Computed values

With PET-OMAD-S (machine-learned potential), we obtain for an atomically thin sheet of Sb2TaNbS8 (remark: without LO-TO splitting) a maximum zone-center phonon frequency (no LO-TO splitting) of 339 cm-1. In experiments on SnO2 (P42/mnm), the highest zone-centre phonon is 779.5 cm⁻¹ (rutile, powder, 80 K, Raman spectroscopy). With DFT (PBEsol), we obtain for rutile SnO2 (P42/mnm) (remark: without LO-TO splitting) a maximum zone-center phonon frequency (no LO-TO splitting) of 733 cm-1. When unstrained BN (hexagonal, P63/mmc) is measured, the highest zone-centre phonon is 1370 cm⁻¹ (Lorentz oscillator parameters from literature infrared data). Calculations on hexagonal BN (-0.75% biaxial strain in the (0001) plane) with rev-vdW-DF2 (remark: without LO-TO splitting) yield a maximum zone-center phonon frequency (no LO-TO splitting) of 1388 cm-1. Calculations on InGaAlSb3 (Imm2) (+1% biaxial strain in the (100) plane) with PET-OMat-S (machine-learned potential) (remark: without LO-TO splitting) yield a maximum zone-center phonon frequency (no LO-TO splitting) of 302 cm-1. Calculations on RbOH (Cmcm, #63) (+1% biaxial strain in the (001) plane) with DFT (PBE) (remark: without LO-TO splitting) yield a maximum zone-center phonon frequency (no LO-TO splitting) of 3702 cm-1. Calculations on PdCo2Ni (P21/m, #11) with PET-OMat-S (machine-learned potential) (remark: without LO-TO splitting) yield a maximum zone-center phonon frequency (no LO-TO splitting) of 277 cm-1. Calculations on YIn4N5 (I4/mmm, #139) (on the lattice of YSc4N5) with DFT (r2SCAN) (remark: without LO-TO splitting) yield a maximum zone-center phonon frequency (no LO-TO splitting) of 631 cm-1. With SevenNet-0 (machine-learned potential), we obtain for HfNiTi2Si4 (P4/mmm) (remark: doubtful: it relaxed to a cell whose proportions differ from the given one's by over 8%; without LO-TO splitting) a maximum zone-center phonon frequency (no LO-TO splitting) of 292 cm-1. With DFT (PBEsol), we obtain for D022 TaGa3 (+1% biaxial strain in the (001) plane) (remark: without LO-TO splitting) a maximum zone-center phonon frequency (no LO-TO splitting) of 216 cm-1. Calculations on KCaCO3F (P-6m2, #187) with DFT (PBEsol) (remark: without LO-TO splitting) yield a maximum zone-center phonon frequency (no LO-TO splitting) of 1462 cm-1. With PET-OMat-S (machine-learned potential), we obtain for Hf2VC3 (I4/mmm, #139) (remark: without LO-TO splitting) a maximum zone-center phonon frequency (no LO-TO splitting) of 745 cm-1. Calculations on ZnCdGaAl3O8 (R3m, #160) with DFT (PBEsol) (remark: without LO-TO splitting) yield a maximum zone-center phonon frequency (no LO-TO splitting) of 789 cm-1. Calculations on InGaAs2 (P3m1, #156) (+1.6% biaxial strain in the (0001) plane, other dimensions held) with DFT (PBEsol) (remark: without LO-TO splitting) yield a maximum zone-center phonon frequency (no LO-TO splitting) of 240 cm-1. As measured, InSe (γ (3R), R3m) has a highest zone-centre phonon of 225 cm⁻¹ (single crystal, A1 nonpolar mode, Raman scattering). With DFT (PBEsol), we obtain for InSe (Pnnm) (remark: without LO-TO splitting) a maximum zone-center phonon frequency (no LO-TO splitting) of 223 cm-1. Calculations on Na2CaOF2 (P4/mmm, #123) with DFT (PBEsol) (remark: without LO-TO splitting) yield a maximum zone-center phonon frequency (no LO-TO splitting) of 399 cm-1. With PET-OMat-S (machine-learned potential), we obtain for YGa5N6 (C2/m, #12) (remark: without LO-TO splitting) a maximum zone-center phonon frequency (no LO-TO splitting) of 648 cm-1. Calculations on RuCu (Cmmm, #65) with PET-OMat-S (machine-learned potential) (remark: without LO-TO splitting) yield a maximum zone-center phonon frequency (no LO-TO splitting) of 242 cm-1. Experimentally, unstrained LuH2 (Fm-3m) has a highest zone-centre phonon of 1200 cm⁻¹ (powder, Raman spectroscopy). Calculations on fluorite-type LuH2 (Fm-3m) (-3% biaxial strain in the (001) plane) with DFT (PBEsol) (remark: without LO-TO splitting) yield a maximum zone-center phonon frequency (no LO-TO splitting) of 1243 cm-1. With PET-OMAD-S (machine-learned potential), we obtain for ScGa4AlN6 (P3m1, #156) (remark: without LO-TO splitting) a maximum zone-center phonon frequency (no LO-TO splitting) of 748 cm-1. With vdW-DF-cx, we obtain for θ-CuGa2 (P4/mmm, #123) (-0.75% biaxial strain in the (001) plane) (remark: without LO-TO splitting) a maximum zone-center phonon frequency (no LO-TO splitting) of 244 cm-1. With DFT (PBEsol), we obtain for Li2AuP (P63/mmc, #194) (+2.4% biaxial strain in the (0001) plane) (remark: without LO-TO splitting) a maximum zone-center phonon frequency (no LO-TO splitting) of 438 cm-1. Calculations on MgCdHgSe3 (P3m1, #156) with DFT (r2SCAN) (remark: without LO-TO splitting) yield a maximum zone-center phonon frequency (no LO-TO splitting) of 288 cm-1. When CO2 (alpha-CO2 (cubic), Pa-3) is measured, the highest zone-centre phonon is 2344 cm⁻¹ (film, 65 K, infrared transmission spectroscopy). With PET-MAD-S 1.6+D3(BJ) (machine-learned potential), we obtain for CO2 (P6222) (remark: without LO-TO splitting) a maximum zone-center phonon frequency (no LO-TO splitting) of 1299 cm-1. Calculations on tetrataenite (NiFe) (+1.8% shear strain between [110] and [001]) with CHGNet 0.3.0 (machine-learned potential) (remark: without LO-TO splitting) yield a maximum zone-center phonon frequency (no LO-TO splitting) of 164 cm-1. With DFT (PBE), we obtain for PbSi2N4 (Cc, #9) (remark: without LO-TO splitting) a maximum zone-center phonon frequency (no LO-TO splitting) of 986 cm-1. Calculations on Sc5Y2N7 (R-3m) with PET-OMat-S (machine-learned potential) (remark: without LO-TO splitting) yield a maximum zone-center phonon frequency (no LO-TO splitting) of 612 cm-1. With DFT (PBEsol), we obtain for MgZn3O4 (Amm2) (-1.2% uniaxial strain along [010]) (remark: without LO-TO splitting) a maximum zone-center phonon frequency (no LO-TO splitting) of 548 cm-1. With PET-OMat-S (machine-learned potential), we obtain for a sheet of ZrTiTe4 (-1.2% biaxial strain in its plane) (remark: without LO-TO splitting) a maximum zone-center phonon frequency (no LO-TO splitting) of 239 cm-1. In the lab, unstrained PbTiO3 (tetragonal, P4mm) shows a highest zone-centre phonon of 794 cm⁻¹ (single crystal, A1(LO3) mode, Raman). With DFT (PBEsol), we obtain for tetragonal PbTiO3 (P4mm) (-2% biaxial strain in the (001) plane) (remark: doubtful; without LO-TO splitting) a maximum zone-center phonon frequency (no LO-TO splitting) of 719 cm-1. Calculations on In2Ge2O5 (P-3m1, #164) with rVV10 (remark: without LO-TO splitting) yield a maximum zone-center phonon frequency (no LO-TO splitting) of 463 cm-1. When Ge (Fd-3m) is measured, the highest zone-centre phonon is 300 cm⁻¹ (at room temperature, by Raman spectroscopy, on intrinsic Ge). Calculations on 4H-Ge (P63/mmc) (+2.25% biaxial strain in the (0001) plane) with GFN1-xTB (tight binding) (remark: without LO-TO splitting) yield a maximum zone-center phonon frequency (no LO-TO splitting) of 220 cm-1. Calculations on LaRu2Ge2 (I4/mmm, #139) (+2% biaxial strain in the (110) plane) with MACE-MPA-0 (machine-learned potential) (remark: without LO-TO splitting) yield a maximum zone-center phonon frequency (no LO-TO splitting) of 251 cm-1.